First-principles data

- strontium lanthanum silver selenide SrLaAgSe₃ in Cmcm: GGA-PBEsol formation enthalpy -1.6 eV atom⁻¹
- AgMgSbO₄ in I4̄: GGA-PBEsol lowest optical-branch frequency at the BZ center (negative for an imaginary mode) 46.25 1/cm
- intermetallic SrLaAgSn in F4̄3m: MACE-MPA-0 (machine-learned potential) B0 44 GPa
- Ga6PSb5 in Pmm2: HISS computed band gap Eg 1.0 eV
- magnesium mercury oxide MgHgO₂ in R3̄m, +1.2% uniaxial strain along [0001]: vdW-DF-C09 computed band gap Eg 1.5 eV
- lanthanum scandium indium nitride La₂Sc₃In₂N₇ in R3m, on the lattice of Y2Sc3In2N7: HSE computed band gap Eg 1.2 eV
- intermetallic CrRu₂ in I4/mmm: GGA-PBEsol atomic volume 13 Å³/atom
- TiVTa2C4 in P2/m: GGA-PBEsol density of states N(E) averaged over approximately EF ± 0.2 eV 0.402 states/eV per atom, VRH shear modulus G 225.3 GPa, Young's modulus (Voigt–Reuss–Hill average) 545.2 GPa, ν (Hill average) 0.210, isotropic aggregate VP 7.686 km/s, vt (polycrystal) 4.657 km/s
- Zr2ZnC in P63/mmc: SevenNet-0 (machine-learned potential) atomic volume 17 Å³/atom
- B2 VRu, -1% biaxial strain in the (111) plane: HISS computed band gap Eg 0.0 eV; vs lab value: unstrained VRu (CsCl type, Pm-3m): band gap = 0 eV (a metal, no gap)
- yttrium scandium germanide YScGe₂ in Amm2: MACE-MPA-0 (machine-learned potential) B0 81 GPa
- intermetallic Hg₄RhNi in I4/mmm: GGA-PBEsol vt (polycrystal) 1.821 km/s, θD from elastic constants 223.4 K
- intermetallic Mn₃Cu in Pm3̄m: rMS-RPBEl (remark: doubtful: the run may have ended in a false, metastable or unconverged electronic or spin state) density of states N(E) averaged over approximately EF ± 0.2 eV 1.110 states/eV per atom, average Fermi velocity 2.808 10⁵ m/s, spin polarization near EF 43.17 %, maximum local spin moment 0.746 μB
- W₄GeSi₇ in Pmm2: SevenNet-l3i5 (machine-learned potential) formation enthalpy -0.3 eV atom⁻¹
- Ti4CuAg in Cmmm: EAM (force field) (remark: doubtful: it relaxed to a cell whose proportions differ from the given one's by over 8%) atomic volume 17 Å³/atom
- Al₄N₃P in I4̄2m: GGA-PBEsol atomic volume 12 Å³/atom
- MgCdGe₂P₄ in I4̄: GGA-PBEsol B0 71 GPa
- moganite (SiO₂), +1% biaxial strain in the (010) plane: SCAN+rVV10 atomic volume 12 Å³/atom; vs lab value: unstrained SiO2 (C2/c): volume = 12.67 Å³/atom (298 K, diffraction)
- Mg2CdZnSe4 in P-42m: DSH computed band gap Eg 3.3 eV
- magnesium boride Mg₂B in P3̄m1: r²SCAN atomic volume 16 Å³/atom
- beryllium zinc sulfide BeZn₃S₄ in P4̄3m: GGA-PBEsol average high-frequency dielectric constant 5.911, mean long-wavelength refractive index 2.431, Δn (ne − no) 0.000
- intermetallic HfTiNbSn in P4mm: PET-OMat-S (machine-learned potential) formation enthalpy -0.3 eV atom⁻¹
- gold germanide Au₃Ge in Pm3̄m: LDA (VWN) (remark: doubtful) average Fermi velocity 8.829 10⁵ m/s
- Ta2Nb2CN in Imm2, on the lattice of Ta2Mo2CN: HSE12s density of states N(E) averaged over approximately EF ± 0.2 eV 0.622 states/eV per atom